First-principles data

Calculations on tetragonal MnPtNi₆ in P4/mmm with PBE yield a volume per atom of 11.8 Å³ per atom. Calculations on the point defect V_Pt⁰ in tetragonal Mn₂PtNi₅ in P4/mmm (supercell size: 32 atoms) with PBEsol (remark: doubtful) yield a density of states within about 0.4 eV of the Fermi energy of 1.056 states/eV per atom and a spin polarisation of the electronic states near the Fermi level of 12.31 %. With PBE, we obtain for the point defect V_C⁰ (site 2 of 3) in monoclinic GeSi₈C₃ in Cm (36-atom cell, chemical potentials of the pure elements) a ΔE_f of 0.95 eV. Calculations on the (100) surface of MnP-type PdSi in Pnma (11.1 Å film) with PBEsol yield a specific surface energy of 1.82 J/m2. Calculations on a (112̄0)-oriented rhombohedral Al₂PAs surface in R3m (5.9 Å thick film) with PBE yield a valence band maximum below the vacuum level of 5.44 eV. Calculations on orthorhombic Y₂TaNbO₈ in C222 with PBEsol yield a crystal density of 5.530 g/cm³, a ⟨d_NN⟩ of 2.004 Å, a lattice parameter a of 5.633 Å, a lattice parameter b of 10.97 Å, a c of 5.633 Å and an average distance between Nb and its 6 nearest neighbours of 1.995 Å. With r2SCAN, we obtain for Sn substituting for Al in Sc3AlN4 in R-3m (1 in 4) a lattice parameter a of 3.135 Å, a c of 30.71 Å, an average bond length at the dopant site (6 nearest neighbors) of 2.193 Å and a relative change in volume per atom of 2.129 %. Calculations on the (010) surface of NiPdGe2 in Pmn21 (11.3 Å film) with PET-OMat-S (machine-learned potential) yield a specific surface energy of 1.27 J/m2. Calculations on the point defect N_C (site 2 of 2) in 4H-carborundum (sublattice concentration 1/16) with HSE06 yield a calculated largest energy gap near the Fermi level of 2.186 eV and a calculated energy gap between occupied and unoccupied states of 0.000 eV. In the lab, undoped SiC (4H, P63mc) shows a band gap of 3.29 eV. Calculations on a (100)-oriented orthorhombic La₂SnS₅ surface in Pbam (7.9 Å thick film) with PBE yield an EA of 5.24 eV. With PBE+U, we obtain for cubic Zn₄TeSe₃ in P4̄3m a K_0 of 52 GPa. With PBEsol, we obtain for cubic Fe₃Ge in Pm3̄m a volume per atom of 11.6 Å³ per atom. Measurements on Fe3Ge (P63/mmc) find a volume of 12.21 Å³/atom (diffraction). With rev-vdW-DF2, we obtain for a two-dimensional crystal of 2H-niobium(IV) selenide in P6₃/mmc (2-layer slab) a density of states within about 0.2 eV of the Fermi energy of 0.910 states/eV per atom. Calculations on the point defect V_Co⁰ in orthorhombic Fe₃Co₂Ni in Cmmm (24-atom cell, chemical potentials of the pure elements) with PBE yield a ΔE_f of 1.44 eV. Calculations on a (101̄0)-oriented wurtzite indium monophosphide surface in P6₃mc (14.2 Å thick film) with LDA yield a specific surface energy of 0.69 J/m2. In experiments on InP (F-43m), the surface energy is 0.86 J/m² (single crystal, (110) face, indentation bend fracture). Calculations on a (111)-oriented cuprite dicopper oxide surface (5.0 Å thick film) with PBE yield a ⟨d_NN⟩ of 1.859 Å, an extent of the slab's atomic coordinates along the surface normal of 4.043 Å and a minimum distance between any two atoms of 1.837 Å. With r2SCAN, we obtain for the point defect P_Si (site 3 of 8) in monoclinic SnGeSi₄ in Cm (sublattice concentration 1/24) a lattice parameter a of 11.06 Å, a lattice parameter b of 4.019 Å, a c of 13.20 Å, an average bond length at the dopant site (4 nearest neighbors) of 2.421 Å and a relative change in volume per atom of -0.237 %. Calculations on the point defect C_N (site 5 of 8) in monoclinic YScIn₂N₄ in Pm (C doping level: 12.5%) with PBEsol yield a calculated largest energy gap near the Fermi level of 0.587 eV and a calculated energy gap between occupied and unoccupied states of 0.000 eV. With PBEsol, we obtain for the (110) surface of CsCl-type CoSi in Pm-3m (7.8 Å film) a specific surface energy of 1.15 J/m2. Calculations on the point defect Nb_Hf in D023 hafnium trialuminide (Nb doping level: 12.5%) with r2SCAN yield a density of states within about 0.4 eV of the Fermi energy of 0.271 states/eV per atom. With PBE, we obtain for the (100) surface of MnP-type NiSi in Pnma (5.1 Å film) a specific surface energy of 2.10 J/m2. Calculations on the point defect Al_Zn in cubic Mg₃ZnO₄ in Pm3̄m (sublattice concentration 1/4) with PW91 (remark: doubtful: it includes the strain energy of another functional's geometry) yield an energy of substitution of -1.54 eV. With PBEsol, we obtain for orthorhombic FeB (iron monoboride) in Pnma a density of states within about 0.2 eV of the Fermi energy of 0.794 states/eV per atom, a spin polarisation of the electronic states near the Fermi level of -76.45 % and a largest local spin magnetic moment μ_spin of 1.167 μ_B. In the lab, it shows an ordered moment of 1.1 μB (for Fe, 4 K, magnetisation). With SevenNet-0 (machine-learned potential), we obtain for the point defect Al_Zn in rhombohedral MgZnSe₂ in R3m (sublattice concentration 1/7) an energy of substitution of -0.44 eV. With PBE, we obtain for In2Ga4P3Sb3 in Pmm2 a density of states within about 0.4 eV of the Fermi energy of 0.045 states/eV per atom. With PET-MAD-S 1.6 (machine-learned potential), we obtain for a (010)-oriented orthorhombic InGaAlAs₃ surface in Imm2 (10.4 Å thick film) a specific surface energy of 0.68 J/m2. Calculations on beta-gallium monosulfide with SevenNet-0 (machine-learned potential) (remark: doubtful: it includes the strain energy of another functional's geometry) yield an enthalpy of formation of -0.64 eV atom⁻¹. Measurements on it find a formation enthalpy of -209.2 kJ/mol, or -1.084 eV/atom (hexagonal, 298 K). Calculations on ScInN2 in P3m1 with PET-OMat-S (machine-learned potential) yield an enthalpy of formation of -0.83 eV atom⁻¹. Calculations on Sn substituting for Sb in rhombohedral Sb in R-3m (1 in 32) with r²SCAN+rVV10 (remark: doubtful: it includes the strain energy of another functional's geometry) yield an energy of substitution of -0.09 eV. Calculations on tetragonal CuScSe₂ in I4̄2d with r2SCAN yield a lattice parameter a of 5.731 Å and a c of 11.82 Å. Calculations on the point defect V_Cd⁰ (site 4 of 6) in trigonal Cd₆S₅Se in P3m1 (supercell size: 36 atoms) with r²SCAN+D4 yield a calculated largest energy gap near the Fermi level of 1.397 eV and a calculated energy gap between occupied and unoccupied states of 0.000 eV. Calculations on the point defect Bi_Hf (site 2 of 2) in monoclinic Hf₂TiNbN₄ in P2/m (sublattice concentration 1/8) with PBE yield a lattice parameter a of 5.458 Å, a lattice parameter b of 3.186 Å, a c of 5.514 Å, an average bond length at the dopant site (6 nearest neighbors) of 2.350 Å and a relative change in volume per atom of 2.872 %.